Calculated properties

Crystal  Space group  System  Theory  Remark  Result  lab value
WMo3S8  Imm2  -  r2SCAN meta-GGA  -  direction-averaged hole mass mh (harmonic mean) 0.663 m0  -
In5GaAs6  Cm  -  PET-MAD-S 1.6 (machine-learned potential)  -  volume per atom 27 A^3/atom  -
W2IrPt  Pmm2  -  r2SCAN meta-GGA  -  ΔEf -0.3 eV per atom  -
CuAuBrI  Pmm2  at 4.5 GPa  DFT (PBEsol)  -  distance from Cu to its farthest first-shell neighbor 2.495 Å; dilatation ΔV/V -7.538 %  -
GeSiO4  P63  -0.5% biaxial strain in the (0001) plane  RPBE  -  calculated smallest valence-to-conduction band gap at the same k-point 4.403 eV  -
wurtzite aluminum antimonide  -  -  PET-OMAD-S+D3(BJ) (machine-learned potential)  -  volume per atom 28 A^3/atom  AlSb (F-43m): volume = 28.86 Å³/atom (diffraction)
GaAlAsSb  R3m  -  DFT (PBE)  -  K0 54 GPa  -
HfTiSi4  F222  -1% uniaxial strain along [001]  MACE-MPA-0 (machine-learned potential)  -  volume per atom 15 A^3/atom  -
Ba2TiTaO6  P4/mmm  +2.4% biaxial strain in the (100) plane  MACE-MPA-0 (machine-learned potential)  -  volume per atom 14 A^3/atom  -
SnZnSeTe  P3m1  -  DFT (PBEsol)  doubtful: the gap is so narrow that the bands may be inverted  electron effective mass 0.30 m0  -
GaAl4As5  Imm2  -  DFT (PBEsol)  doubtful  electron effective mass 0.32 m0  -
Ru3Pt  Pm-3m  -  MACE-MPA-0 (machine-learned potential)  -  polycrystalline longitudinal elastic wave velocity vl 6.278 km/s; vt (polycrystal) 3.600 km/s; elastic-constant Debye temperature TD 491.5 K  -
WC-type NbN  P-6m2  +2.4% biaxial strain in the (10-10) plane, other dimensions held  DFT (PBEsol)  -  DOS near EF (about ±0.2 eV) 0.100 states/eV per atom; average of the two in-plane principal stresses (tension taken as positive) 18.21 GPa  -
Pb2ZrHfO6  P4mm  -  DFT-LDA  -  electron effective mass 0.32 m0  -
Co3NiSi4  R3  at 12 GPa  DFT (PBEsol)  -  DOS near EF (about ±0.2 eV) 0.384 states/eV per atom  -
Si2CGe  R3m  +0.5% uniaxial strain along [0001]  GFN1-xTB (tight binding)  -  volume per atom 17 A^3/atom  -